Computed values

Formula, Symmetry, Case, experiment, Theory, Remark, Result
In2NAs, R3m, -, -, PBEsol+SOC, -, density of states N(E) averaged over approximately EF ± 0.2 eV 0.170 states/eV per atom; avg. Fermi velocity vF 3.657 10⁵ m/s
rhombohedral Au1 C1 Nb2, #166, -, -, LAK, -, density of states N(E) averaged over approximately EF ± 0.2 eV 0.485 states/eV per atom; avg. Fermi velocity vF 4.906 10⁵ m/s
tetragonal Al2 Mo1 Zn1, #119, -, -, r2SCAN+rVV10, "doubtful: the average over energy may be far from the value at the Fermi level itself, and can even change the other way", density of states N(E) averaged over approximately EF ± 0.2 eV 0.116 states/eV per atom
monoclinic Ni4 S3 Te1, #6, +0.75% strain applied along the [100] axis, -, r2SCAN+rVV10, -, density of states N(E) averaged over approximately EF ± 0.2 eV 0.698 states/eV per atom; strain-induced change in total energy 0.307 meV/atom; uniaxial stress (tension positive) 0.663 GPa
V2TaNbN4, P3m1, -, -, rSCAN, -, density of states N(E) averaged over approximately EF ± 0.2 eV 0.564 states/eV per atom
MoRuIrO6, P3m1, -0.5% biaxial strain in the (0001) plane, -, HSE12s, -, density of states N(E) averaged over approximately EF ± 0.2 eV 0.169 states/eV per atom; degree of spin polarisation around EF 24.07 %; largest single-site spin moment (m_max) 1.417 Bohr magnetons; strain-induced change in total energy 2.859 meV/atom; mean in-plane stress σ∥ (positive = tensile) -3.326 GPa
tetragonal Ba1 Sr3 Zn2, #99, +2% strain applied along the [001] axis, -, AM05, -, density of states N(E) averaged over approximately EF ± 0.2 eV 0.849 states/eV per atom
cubic Al4 Co3 Ni1, #229, -, -, PBEsol, -, density of states N(E) averaged over approximately EF ± 0.2 eV 0.586 states/eV per atom; degree of spin polarisation around EF 22.34 %; largest single-site spin moment (m_max) 0.236 Bohr magnetons
MnCoPtAl, F-43m, -, -, PBEsol, -, density of states N(E) averaged over approximately EF ± 0.2 eV 0.229 states/eV per atom; avg. Fermi velocity vF 7.070 10⁵ m/s; degree of spin polarisation around EF 84.82 %; shear modulus (VRH average) 83.71 GPa; polycrystalline Young's modulus (Hill) 220.9 GPa; elastic stiffness constant C11 264.6 GPa
CaMgGa3, I-4m2, -, -, r2SCAN+SOC, -, density of states N(E) averaged over approximately EF ± 0.2 eV 0.217 states/eV per atom
orthorhombic Mo3 W5, #65, in the Ta3W5 lattice, -, SCAN, -, density of states N(E) averaged over approximately EF ± 0.2 eV 0.413 states/eV per atom
tetragonal Au2 Zr1, #139, -, -, OFR2, -, density of states N(E) averaged over approximately EF ± 0.2 eV 0.552 states/eV per atom; avg. Fermi velocity vF 2.537 10⁵ m/s
tetragonal Al1 Nb1 Ni1 Ru1, #119, -, -, PBEsol, -, density of states N(E) averaged over approximately EF ± 0.2 eV 0.671 states/eV per atom; avg. Fermi velocity vF 2.322 10⁵ m/s; shear modulus (VRH average) 66.51 GPa; polycrystalline Young's modulus (Hill) 181.0 GPa; elastic stiffness constant C11 254.3 GPa; elastic stiffness constant C12 190.7 GPa
CuAl2-type FeGe2, -, "(110) in-plane biaxial strain of +2.4%, no out-of-plane cell relaxation", "unstrained FeGe2 (tetragonal Al2Cu type, I4/mcm): ordered moment = 1.2 μB (for Fe)", r2SCAN, -, density of states N(E) averaged over approximately EF ± 0.2 eV 0.371 states/eV per atom; degree of spin polarisation around EF 3.91 %; largest single-site spin moment (m_max) 2.222 Bohr magnetons; strain-induced change in total energy 12.01 meV/atom; mean in-plane stress σ∥ (positive = tensile) 5.527 GPa
hexagonal Sn1 Ti1, #194, -, -, r2SCAN, -, density of states N(E) averaged over approximately EF ± 0.2 eV 0.506 states/eV per atom; avg. Fermi velocity vF 3.295 10⁵ m/s
tetragonal Co1 Ti2, #139, 8 GPa, -, rev-vdW-DF2, -, density of states N(E) averaged over approximately EF ± 0.2 eV 0.846 states/eV per atom; avg. Fermi velocity vF 2.777 10⁵ m/s; degree of spin polarisation around EF 4.13 %; largest single-site spin moment (m_max) 0.160 Bohr magnetons
HfNbCN, R3m, -, -, HSE06, -, density of states N(E) averaged over approximately EF ± 0.2 eV 0.280 states/eV per atom; avg. Fermi velocity vF 7.619 10⁵ m/s
orthorhombic Pd2 Ta1, #71, -, -, MS2, "doubtful: the average over energy may be far from the value at the Fermi level itself, and can even change the other way", density of states N(E) averaged over approximately EF ± 0.2 eV 0.589 states/eV per atom
ZrTaTi2Ge2, P4mm, -, -, optB86b-vdW, -, density of states N(E) averaged over approximately EF ± 0.2 eV 0.737 states/eV per atom
tetragonal Ca2 Ge2 Rh1 Ru1, #115, -, -, PBEsol, -, density of states N(E) averaged over approximately EF ± 0.2 eV 0.510 states/eV per atom; shear modulus (VRH average) 46.29 GPa; polycrystalline Young's modulus (Hill) 115.4 GPa; elastic stiffness constant C11 168.6 GPa; elastic stiffness constant C12 53.92 GPa; elastic stiffness constant C13 44.16 GPa
tetragonal La2 Mg1 Y1, #99, "(001) in-plane biaxial strain of +1.6%, no out-of-plane cell relaxation", -, LDA, -, density of states N(E) averaged over approximately EF ± 0.2 eV 1.237 states/eV per atom; avg. Fermi velocity vF 2.887 10⁵ m/s; strain-induced change in total energy 3.157 meV/atom; mean in-plane stress σ∥ (positive = tensile) 1.167 GPa
tetragonal Ag1 Hf1 Ta1, #129, -, -, LDA, -, density of states N(E) averaged over approximately EF ± 0.2 eV 0.792 states/eV per atom
orthorhombic Au1 Pt1 Rh1 Y1, #47, -, -, HSE06, -, density of states N(E) averaged over approximately EF ± 0.2 eV 0.419 states/eV per atom; avg. Fermi velocity vF 5.673 10⁵ m/s; shear modulus (VRH average) 70.77 GPa; polycrystalline Young's modulus (Hill) 185.0 GPa; νH 0.307; isotropic aggregate VP 4.263 km s⁻¹
tetragonal Se1 Sn1, #139, 2 GPa, -, MS2, -, density of states N(E) averaged over approximately EF ± 0.2 eV 0.151 states/eV per atom; avg. Fermi velocity vF 5.609 10⁵ m/s